orthorhombic dicobalt carbide (Co2C) [#58] / DFT-LDA / average volume per atom: 9 Å³ per atom [experiment: volume 9.38 Å³/atom (diffraction)]
trigonal SnGe3 [#156] / PET-OMat-S (machine-learned potential) / average volume per atom: 27 Å³ per atom
monoclinic Sc4O3SeS2 [#5] / r2SCAN meta-GGA / average volume per atom: 16 Å³ per atom
orthorhombic TaNbO5 [#31] / DFT (PBE) / average volume per atom: 14 Å³ per atom